Tl2MnSnTe4 (I-42m): calculated and measured properties

Volume. Calculations give 33.32 Å³/atom with r2SCAN, 30.35 Å³/atom with PBEsol, 38.2 Å³/atom with GAM, 32.06 Å³/atom with r2SCAN+rVV10, 33.59 Å³/atom with PBE, 33.37 Å³/atom with HSE06, 34.31 Å³/atom with MACE-MPA-0 (machine-learned potential) and 35.82 Å³/atom with CAM-B3LYP. Measurements give 31.72 Å³/atom (175 K, diffraction).

Lattice constant c. Calculations give 7.159 Å with HSE06 and 7.129 Å with r2SCAN. Measurements give 7.108 Å (175 K, diffraction).

Lattice constant a. Calculations give 8.637 Å with HSE06 and 8.647 Å with r2SCAN. Experiment gives 8.45 Å (175 K, diffraction).